DFT results

- Fe2AlO4 spinel: PBEsol D(E) averaged from about 0.4 eV below to about 0.4 eV above EF 0.430 states/eV per atom, maximum local spin moment 3.781 Bohr magnetons
- CsRbI8 in Pc: PET-MAD-S 1.6 (machine-learned potential) lowest optical phonon frequency at Γ (imaginary shown as negative) 13.74 cm⁻¹
- Mo3WTe8 in Imm2: r2SCAN+rVV10 ΔEf -0.2 eV atom⁻¹
- LiYZr2O6 in Amm2: PBE0@PBE calculated VBM–CBM gap 5.7 eV
- MoCu in P4/nmm: PBEsol basal-plane ρλ 9.331 10⁻¹⁶ Ω m², out-of-plane (c-axis) ρλ product 12.47 10⁻¹⁶ Ω m²
- TeI2 in P4_2/mnm: r2SCAN+D3(BJ) electron effective mass 0.56 m₀
- Sr2ScNbO6 in P4/mmm: PBE calculated VBM–CBM gap 0.8 eV
- TiAgCu2 in Fm-3m: PBE ΔEf 0.0 eV atom⁻¹
- Au4ClI3 in Cm, at 0.5 GPa: PBEsol ρ_calc 8.068 g/cm³, average nearest-neighbor distance 2.503 Å, average distance from the Au site to its 4 nearest neighbors 2.810 Å
- TiNiGeSi in Pm: MACE-MPA-0 (machine-learned potential) ΔEf -0.4 eV atom⁻¹
- In2GaAlAs4 in Pmm2, (010) in-plane biaxial strain of +1.2%: HSE06 calculated VBM–CBM gap 0.9 eV
- NaCrSe2 in R-3m: PBEsol maximum local spin moment 2.794 Bohr magnetons [measured: ordered moment 2.3 μB (for Cr, neutron diffraction)]
- Cu2ZnSnSSe3 in Cm, (001) in-plane biaxial strain of +1%: PBEsol distance from tin to the furthest atom in its first coordination sphere 2.589 Å, relative change in the (001) interplanar spacing -1.269 %
- LaGa2 in P6/mmm, (0001) in-plane biaxial strain of -1.5%: PBEsol lattice constant a 4.231 Å, cell length c 4.417 Å, ρ_calc 6.749 g/cm³, average nearest-neighbor distance 2.726 Å, shortest center-to-vertex distance in the La coordination polyhedron 3.293 Å, distance from lanthanum to the furthest atom in its first coordination sphere 3.293 Å [measured: unstrained LaGa2 (AlB2 type, P6/mmm): a = 4.32, c = 4.396 Å]
- YScInN3 in P3m1, -2.4% biaxial strain in the (11-20) plane, other dimensions held: MACE-MPA-0 (machine-learned potential) E(ε) − E(0) 19.26 meV/atom, half-trace of the in-plane stress tensor (compression negative) -10.34 GPa
- LiBaLaTeO6 in F-43m: r2SCAN+D4 cell volume per atom 13 Å^3/atom
- KLuS2 in R-3m: PBEsol electron effective mass 0.49 m₀
- Zr2SnPtSe8, ultrathin sheet, -1.6% uniaxial strain along the shortest lattice vector: PBE conduction band minimum below the vacuum level 5.0 eV
- ThIr2Si2 in P4/nmm, (001) in-plane biaxial strain of +3%: rev-vdW-DF2 calculated VBM–CBM gap 0.0 eV [measured: unstrained ThIr2Si2 (P4/nmm): band gap 0 eV (a metal, no gap)]
- TaNbC in P3m1: PBE ΔEf -0.6 eV atom⁻¹
- PCoO3 in P4mm, at 5 GPa: PBE+rVV10L+U cell volume per atom 10 Å^3/atom
- Ag3Cu3Bi2 in Pmm2: PBEsol (remark: doubtful: it includes the strain energy of another functional's geometry) ΔEf 0.2 eV atom⁻¹
- AuCu3Sb4 in P2/m: PET-OMAD-S (machine-learned potential) arithmetic mean of the Voigt and Reuss shear moduli 26.58 GPa, polycrystalline Young's modulus (Hill) 72.58 GPa
- 2H-SiC in P63mc, +1% biaxial strain in the (0001) plane: PBE E(ε) − E(0) 3.695 meV/atom, half-trace of the in-plane stress tensor (compression negative) 5.611 GPa
- PtNiGe2 in Pmn2_1: r2SCAN+rVV10 calculated VBM–CBM gap 0.0 eV
- Ba2LaNbO6 in C2/m, (001) in-plane biaxial strain of -3.6%: r2SCAN calculated direct gap Eg,dir 3.739 eV
- Al2Re in P-3m1: PBEsol cell volume per atom 14 Å^3/atom
- RbAgF3 in Pm-3m, relaxed from Pm-3m: PBE bulk modulus 56 GPa
- Co2Ni2GeSi3 in Pm, +3% (001) biaxial strain, out-of-plane dimension fixed: PBE calculated VBM–CBM gap 0.0 eV
- PdNi2 in I4/mmm: r2SCAN D(E) averaged from about 0.2 eV below to about 0.2 eV above EF 1.193 states/eV per atom, average band velocity magnitude at EF 3.212 10⁵ m/s, electron spin polarization in an energy window around EF -73.66 %, maximum local spin moment 0.889 Bohr magnetons
- AlGa3N4 in P3m1: GW (G0W0@PBE) calculated direct gap Eg,dir 3.610 eV [measured: AlGa3N4 (alloy, P63mc): band gap 3.95 eV (film, 106 nm, 300 K, spectroscopic ellipsometry)]
- CoPt2Si6 in I4/mmm: SCAN (remark: doubtful: it includes the strain energy of another functional's geometry) ΔEf -0.5 eV atom⁻¹